Computed values

In the lab, Tl3PS4 (Pnma) shows a = 8.733, b = 10.849, c = 8.959 Å (diffraction, on the paper's own axes). Within r2SCAN meta-GGA, orthorhombic Tl₃PS₄ (space group Pnma) is found to have a lattice constant a of 8.908 angstrom, a lattice parameter b of 10.944 angstrom and a unit-cell edge length c of 9.103 angstrom.